## Cd5S2Se2Te in P1, neutral Cu interstitial, 30-atom cell
HSE06 results
calculated widest gap near the Fermi level: 1.073 eV
calculated gap between filled and empty levels: 0.000 eV

## Mg5NiO6 in C2/m, #12, Vac_O^{0} defect (site 1 of 2), 36-atom cell
HSE06 results
remark: doubtful
calculated widest gap near the Fermi level: 2.110 eV

## Ge2Bi2Te5 in R3m, #160, Zn_Bi defect (site 2 of 2), 1 in 8
LDA results
calculated widest gap near the Fermi level: 0.241 eV
calculated gap between filled and empty levels: 0.000 eV

## wurtzite-derived ZnSiN2, Bi_Zn defect, 1 in 8
r2SCAN results
calculated widest gap near the Fermi level: 1.501 eV
calculated gap between filled and empty levels: 0.761 eV

## Cs3Ag2Cl3Br2 in Fmmm, #69, I_Cl defect (next to 6 Cs), 1 in 9
DD-r2SCANH results
calculated widest gap near the Fermi level: 4.873 eV
calculated gap between filled and empty levels: 4.873 eV

## Ca2CdI6 in C2/m, #12, Vac_I^{0} defect (next to 2 Ca and 1 Cd), 27-atom cell
HSE06+D3(BJ) results
calculated widest gap near the Fermi level: 1.623 eV
calculated gap between filled and empty levels: 0.833 eV
net spin moment of the cell: 1 μB
largest spin moment on one atom: 0.247 μB

## In4GaN5 in R3m, neutral F interstitial, 30-atom cell
HSE06 results
calculated widest gap near the Fermi level: 0.935 eV
calculated gap between filled and empty levels: 0.935 eV
net spin moment of the cell: 1 μB
largest spin moment on one atom: 0.601 μB
lab value: Ga0.2In0.8N (alloy, P63mc): band gap 0.98 eV (film, 10 K, photoluminescence)

## Li4SrBi2 in R-3m, #166, Vac_Sr^{0} defect, 49-atom cell
r2SCAN results
calculated widest gap near the Fermi level: 0.996 eV
calculated gap between filled and empty levels: 0.000 eV